Crystal & Symmetry & Theory & Result & observed \\
\hline
triclinic C$_{32}$H$_{22}$As$_{2}$N$_{4}$O$_{2}$ & P$\bar{1}$ & r²SCAN+rVV10 & formation energy relative to the convex hull 271 meV per atom; crystal binding energy relative to isolated atoms 5.27 eV atom⁻¹; crystal density 1.70 g/cm³ & - \\
orthorhombic Cu$_{2}$MgSe$_{2}$ & Pnnm & r2SCAN & electric field gradient V$_{zz}$ at Cu 1.59 ×10²¹ V/m²; asymmetry parameter η of the Cu EFG tensor 0.22; Cu NQCC (absolute value) 8.45 MHz; highest zero-field quadrupole resonance frequency of the Cu nuclei 4.26 MHz; electric field gradient V$_{zz}$ at Mg -1.28 ×10²¹ V/m²; asymmetry parameter η of the Mg EFG tensor 0.20 & - \\
rhombohedral AgAl$_{3}$ & R$\bar{3}$m & r2SCAN & R(450 nm) 84 %; R(550 nm) 78 %; R(633 nm) 81 %; R(650 nm) 82 % & - \\
AlP3N3HBr4Cl6 & P-1 & r²SCAN+rVV10 shifted to the HSE06 gap & optical absorption edge at 1 μm⁻¹ (direct transitions only) 4.66 eV; calculated onset–gap separation (E$_{onset}$ − E$_{gap}$) 0.02 eV; optical absorption edge at 10 μm⁻¹ (direct transitions only) 6.59 eV; linear absorption coefficient (direct transitions, 589 nm) 0.00 per μm; ideal solar cell efficiency η (thickness L = 0.5 μm, direct absorption) 0.0 % & - \\
Pb8Cd(BO3)6 & R-3 & r2SCAN & electron effective mass m$_{n}$* (density of states) 6.0 m₀; effective density of states in the conduction band at 300 K 3.6e+20 per cm³; CB1–CB2 separation 0.34 eV; m$_{h}$* 5.5 m₀; hole DOS mass m$_{dh}$ 7.3 m₀; effective density of states in the valence band at 300 K 4.9e+20 per cm³ & - \\
YHfPd4Al2 & P-6m2 & r2SCAN & PDOS(E$_{F}$) of yttrium 4d orbitals per eV per atom of Y 0.70; PDOS(E$_{F}$) of hafnium 5d orbitals per eV per atom of Hf 0.91; PDOS(E$_{F}$) of palladium 4d orbitals per eV per atom of Pd 0.15; PDOS(E$_{F}$) of aluminum 3p orbitals per eV per atom of Al 0.82 & - \\
Li4BaCu3F12 & Im-3 & r²SCAN+U & on-site magnetic moment m_Cu 0.79 μ_B; on-site magnetic moment m_F 0.05 μ_B & - \\
orthorhombic S$_{3}$Y$_{2}$ & Pnma & r2SCAN & average Bader volume of Y 14.3 Å^3; average Bader volume of S 26.5 Å^3 & - \\
cubic CaRu$_{4}$Y & F$\bar{4}$3m & r2SCAN & saturation magnetic polarisation J$_{s}$ 0.36 T; spin polarization at the Fermi level -10 % & - \\
Sr2PdZn4Ge3 & P-4m2 & r2SCAN & imaginary part of the dielectric constant due to interband transitions at 3 eV 16; imaginary part of the dielectric constant due to interband transitions at 5 eV 7.0 & - \\
monoclinic Hg$_{2}$P$_{2}$Se$_{6}$ & C2/c & r²SCAN+rVV10 & bulk modulus K 26 GPa & bulk modulus 29.7 GPa (synchrotron powder XRD in a diamond anvil cell at room temperature) \\
orthorhombic Al$_{5}$Po$_{3}$Sb$_{3}$ & Pmm2 & r²SCAN+rVV10 & formation energy relative to the convex hull 10 meV per atom; crystal binding energy relative to isolated atoms 3.38 eV atom⁻¹; crystal density 5.37 g/cm³; DFT+SOC formation energy -0.192 eV atom⁻¹ & - \\